compound	space group	system	observed	theory	remark	result
AlO₄W	P2₁/c	-	AlO4W (C2/m): volume 9.78 Å³/atom (diffraction)	GGA-PBEsol	-	volume per atom 10 Å^3/atom
Cu₃Ti	Pm3̄m	-	-	optB88-vdW	without LO-TO splitting	maximum zone-center phonon frequency (no LO-TO splitting) 222 cm-1
hcp Al	P63/mmc	+1.6% uniaxial strain along [0001]	-	DFT-LDA	doubtful	strain energy per atom 1.605 meV per atom
As₂B₃InSb₂	R3m	-	-	r²SCAN	-	lowest Γ-point phonon frequency excluding acoustic modes (imaginary reported as negative) 45.49 cm-1
Pt₂Ti	I4/mmm	-	-	HISS	-	density of electronic states g(E) within roughly 0.2 eV on either side of the Fermi level 0.339 states/eV per atom; average v_F 4.363 10⁵ m/s
LaHgSi	P63/mmc	-	-	GGA-PBEsol	-	calculated band gap 0.0 eV
BiCsSTe	R3m	-	-	WC	-	calculated lowest direct band-gap energy E_dir 1.297 eV
Pt₇Zn	Fm3̄m	-	-	HSE	without LO-TO splitting	maximum zone-center phonon frequency (no LO-TO splitting) 207 cm-1
AgBaIrNi	R3m	-	-	HSE	-	formation energy from the elements 0.1 eV atom⁻¹
CrGa₂Se₄	P3̄m1	-	-	r²SCAN+rVV10	-	volume per atom 23 Å^3/atom
GeMg₆O₈	Fm3̄m	-	-	MACE-MPA-0 (machine-learned potential)	-	formation energy from the elements -2.6 eV atom⁻¹
Al₃Co₄Ge	P4/mmm	-	-	HSE	-	magnetic moment 0.3 μ_B/atom
Be₄S₅Se₃Zn₄	R3m	-	-	GGA-PBEsol	-	lowest Γ-point phonon frequency excluding acoustic modes (imaginary reported as negative) 35.62 cm-1; mean clamped-ion dielectric constant 6.061; average lattice thermal conductivity at 300 K 18.97 W m⁻¹ K⁻¹; lattice contribution to the thermal conductivity normal to the c axis at 300 K 22.14 W m⁻¹ K⁻¹; lattice thermal conductivity in the c direction at 300 K 12.63 W m⁻¹ K⁻¹; isotopically pure lattice thermal conductivity κ_pure at 300 K, averaged over x, y and z 20.56 W m⁻¹ K⁻¹
O₇Sb₂Zn₂	C2/m	-	-	GGA-PBEsol	-	volume per atom 14 Å^3/atom
IrTa	P4/mmm	-	IrTa (Pmma): volume 15.47 Å³/atom (diffraction)	AM05	-	volume per atom 16 Å^3/atom
AlGaO₄Rb₂	I4̄	-	-	HSE06+BSE	-	E_b (lowest direct exciton) 0.638 eV; n at 589 nm including e–h interaction 1.792